Computed values

Q: What does rVV10 give for C17H15NO4 (P1) ((001) plane strained biaxially by +1%)?
A: The atomic volume is 9 Å3/atom.
As measured, unstrained C17H15NO4 (P1) has a volume of 10.02 Å³/atom (293 K, diffraction).

Task: estimate the r2SCAN+SOC result for TiW6Al (R-3m).
Answer: atomic volume 16 Å3/atom

Task: estimate the MACE-MPA-0 (machine-learned potential) result for yttrium orthoaluminate (YAlO3) (R-3c).
Answer: atomic volume 10 Å3/atom
Experiment gives YAlO3 (P63/mmc) a volume of 12.34 Å³/atom (diffraction).

Task: estimate the r2SCAN+D3(BJ) result for C10H6Cl2N2S2 (P-1) (2 GPa).
Answer: atomic volume 11 Å3/atom
Experimentally, C10H6Cl2N2S2 (P-1) at ambient pressure has a volume of 12.72 Å³/atom (153 K, diffraction).

Q: What does rSCAN give for AuGe4 (Ccce)?
A: The atomic volume is 19 Å3/atom.

Q: What does SG4 give for SnTe3 (P4/nmm)?
A: The atomic volume is 30 Å3/atom.

Q: What does DFT-PBEsol give for ordered Al0.5Ga0.5Te (P4/nmm)?
A: The atomic volume is 24 Å3/atom.

Q: What does r2SCAN+rVV10 give for Sc4FePd2Zn (R-3m)?
A: The atomic volume is 17 Å3/atom.